DFT (PBE) predicts that Na2Si2O5 (P4/mmm) ((100) in-plane biaxial strain of -1%) has a strain energy per atom of 0.067 meV/atom and an average in-plane stress (tensile positive) of -0.272 GPa.
r2SCAN+rVV10 predicts that SCl6 (Im-3m) has a formation energy from the elements of -0.07 eV per atom.
DFT (PBE) predicts that Hg2SeTe (P3m1) has a volume per atom of 33.9 Å³/atom.
DFT (PBE) gives Fe5Co2PdNi2 (P4/mmm) (+1.5% uniaxial strain along [001], other dimensions held) (remark: doubtful) a strain energy per atom of 1.875 meV/atom.
DFT (PBEsol) predicts that Mg3Ni3As4 (P-43m) has a theoretical density of 5.050 g/cm^3, a mean nearest-neighbour distance of 2.429 angstrom, a lattice parameter a of 5.651 angstrom and an average Ni-site bond length (4 nearest neighbors) of 2.323 angstrom.
MACE-MPA-0 (machine-learned potential) predicts that Pb3HfTi2O9 (Pm) has a shear modulus (VRH average) of 28.57 GPa, a Young's modulus E in the Hill approximation of 73.79 GPa, a νH of 0.291, a longitudinal acoustic velocity (polycrystalline average) of 3.482 km/s, a vt (polycrystal) of 1.889 km/s and a Debye temperature from elastic constants of 258.1 K.
AM05 gives famatinite Cu3SbS4 ((100) in-plane biaxial strain of +3%) a volume per atom of 19.5 Å³/atom. Measurements on unstrained Cu3SbS4 (I-42m) find a volume of 19.55 Å³/atom (diffraction).
LAK gives AgSn (P63/mmc) a calculated Eg of 0.00 eV.
r2SCAN meta-GGA gives NaMg2BO3F2 (R32) (at a pressure of 5 GPa) a lattice parameter a of 4.773 angstrom, a length of lattice vector c of 15.41 angstrom, a theoretical density of 2.759 g/cm^3, a mean nearest-neighbour distance of 1.729 angstrom and an average Mg-site bond length (4 nearest neighbors) of 1.888 angstrom.
DFT-LDA gives GaBAs2 (P-6m2) a calculated direct gap Eg,dir of 0.662 eV.
HSE06@PBE predicts that ordered Ge0.5Si2.5N4 (R-3m) ((0001) plane strained biaxially by -3%, remaining dimensions unchanged) has a calculated Eg of 4.08 eV.
DFT-LDA gives TiV (R-3m) a density of states N(E) averaged over approximately EF ± 0.2 eV of 1.779 states/eV per atom and an average electron speed at the Fermi level of 3.311 10⁵ m/s.
MACE-MPA-0+D3(BJ) (machine-learned potential) predicts that fluorite TiO2 has a relative energy vs. the C2/m polymorph of 213.2 meV/atom.
r2SCAN meta-GGA predicts that ordered Si0.5Ge0.5 (Imm2) has a volume per atom of 21.3 Å³/atom.
GLLB-SC gives Sc3Y2Al3N8 (Cm) a harmonic mean of the directional hole effective masses of 0.851 m0.
DFT (PBEsol) predicts that ordered InP0.5As0.5 (Cm) ((001) in-plane biaxial strain of +0.8%) has a strain energy per atom of 1.234 meV/atom and an average in-plane stress (tensile positive) of 0.948 GPa.